First-principles data

- Sc2TeSe (P3m1): PBE+D3(BJ) volume 24 Å³/atom
- A15 Nb3Pt (Pm-3n), +2% uniaxial strain along [110]: PW91 calculated band gap 0.0 eV; vs experiment: unstrained Nb3Pt (A15, Pm-3n): band gap = 0 eV (a metal, no gap)
- trigonal Se (P3221), +1.6% biaxial strain in the (10-10) plane: PBE+D3(BJ) lattice constant c 5.215 Å, density 5.351 g/cm³, shortest distance from Se to its first shell of neighbours 2.447 Å, longest distance from Se to its first shell of neighbours 2.455 Å, strain normal to the (10-10) plane -1.900 %; vs experiment: unstrained Se (hexagonal-rhombohedral, gray, P3121): density = 4.8 g/cm³; unstrained Se (metallic, hexagonal A8, P3121): a = 4.364, c = 4.959 Å (298 K)
- AuHgPbP2 (Cm), uniaxial strain ∥ [001]: -3.6%, transverse dimensions constant: PET-OMat-S (machine-learned potential) energy relative to the unstrained cell 4.004 meV/atom, uniaxial stress, positive in tension -1.678 GPa
- FePtNi6 (P4/mmm), -4.5% (001) biaxial strain: DFT-r2SCAN calculated band gap 0.0 eV
- L12 MgAg3: EAM (force field) (remark: without LO-TO splitting) top optical phonon 275 cm-1
- R-Nb2O5 (C2/m): DFT-PBEsol calculated band gap 2.2 eV; vs experiment: Nb2O5 (phase not stated): band gap = 3.4 eV (n-type)
- B3NP2 (Imm2), +1% (100) biaxial strain: GLLB-SC calculated smallest direct gap 1.359 eV
- Hf2Te2P, freestanding sheet, in the unit cell of Ti2Te2P: DFT-r2SCAN calculated band gap 0.0 eV
- Ag2CuSn (P3m1): MACE-MPA-0 (machine-learned potential) shear modulus (Hill average) 14.21 GPa, Young's modulus (Hill average) 39.87 GPa, elastic constant C11 77.54 GPa, elastic constant C12 58.38 GPa, elastic constant C13 61.34 GPa, elastic constant C33 108.6 GPa
- LaY2 (P-6m2): DFT-PBE density of states within about 0.2 eV of the Fermi level 1.890 states/eV per atom
- lithium thioindate (P3m1): DFT-PBEsol elastic Debye temperature 241.5 K
- rocksalt hafnium carbide, +1% (001) biaxial strain: DFT-PBEsol (remark: without LO-TO splitting) top optical phonon 464 cm-1
- aluminum antimonide: WC volume 30 Å³/atom; vs experiment: volume = 28.86 Å³/atom (diffraction)
- Ga3ScO6 (R32): r2SCAN+D3(BJ) mean electron mass 0.31 m_e
- MoReSe4 (P-6m2): rev-vdW-DF2 volume 20 Å³/atom
- AlGa2N3 (Cm): DFT-PBEsol volume 11 Å³/atom
- Ba2BiNbO6 (P4/mmm), external pressure of 6 GPa: DFT-PBE change in volume -4.465 %
- tungsten disulfide (P63/mmc), biaxially strained by +1.6% in the (0001) plane, cell otherwise fixed: PBE+D3(BJ) static permittivity 12
- TlAlSb2 (P-4m2): PET-OMAD-S (machine-learned potential) lowest optical phonon at the zone centre (negative if imaginary) 37.69 cm⁻¹
- bcc indium: LDA (VWN) density of states within about 0.2 eV of the Fermi level 0.471 states/eV per atom, mean Fermi velocity 14.40 10⁵ m/s
- orthorhombic copper(II) selenide: DFT (LDA) (remark: doubtful: it includes the strain energy of another functional's geometry) energy of formation -0.1 eV/atom; vs experiment: formation enthalpy = -36.8 kJ/mol (β, 298 K)
- WMoSe4, freestanding sheet, in-plane strain: +1%, biaxial: DFT-PBE ionization energy 5.3 eV
- WMoS4, freestanding sheet: PBE0@PBE calculated smallest direct gap 2.989 eV
- cubic perovskite yttrium orthoaluminate (Pm-3m), external pressure of 15 GPa: HSE06@PBE calculated band gap 4.8 eV
- GaAlNP (Pmm2), +0.5% (010) biaxial strain: DFT-PBE (remark: doubtful) density of states within about 0.2 eV of the Fermi level 0.035 states/eV per atom
- cubic cadmium selenide (F-43m), biaxially strained by +1.5% in the (111) plane, cell otherwise fixed: PET-OMat-S (machine-learned potential) energy relative to the unstrained cell 4.260 meV/atom, mean in-plane stress, positive in tension 1.458 GPa
- SiGe (P3m1), -0.8% (0001) biaxial strain: DFT-PBEsol energy relative to the unstrained cell 1.760 meV/atom, mean in-plane stress, positive in tension -1.633 GPa
- PtNi5 (P2/m), +0.75% axial strain in the [010] direction: optB88-vdW calculated band gap 0.0 eV
- CdPb3Cu2O6 (P4mm): rev-vdW-DF2 energy of formation -0.9 eV/atom
- Bi6Te5Se (P3m1), -1% biaxial strain in the (0001) plane: PBE+D3(BJ) strain normal to the (0001) plane 1.148 %
- AsB3O6 (C2): DFT-PBEsol static permittivity 9